Computed values

When zinc-blende LiBr is calculated with DD-RSH-CAM, the calculated widest gap near the Fermi level is 8.155 eV and the calculated gap between filled and empty levels is 8.155 eV. In the lab, LiBr (Fm-3m) shows an optical gap of 7.2 eV (lowest absorption peak).

We ran HSEsol on F2 Fe1 in No. 205 and found that its calculated widest gap near the Fermi level is 3.104 eV, its calculated gap between filled and empty levels is 3.104 eV and its largest spin moment on one atom is 3.750 μB. In the lab, F2 Fe1 (P42/mnm) shows an ordered moment of 4 μB (for Fe, 23 K).

We ran M05 on Au substituting for Si in orthorhombic ZnSiN2 in Pna21 (1 in 8) (remark: doubtful) and found that its calculated widest gap near the Fermi level is 2.381 eV.

We ran CAM-B3LYP on Ac8 Mg4 N1 Ni4 O23 in No. 99 and found that its calculated widest gap near the Fermi level is 1.997 eV and its largest spin moment on one atom is 0.753 μB.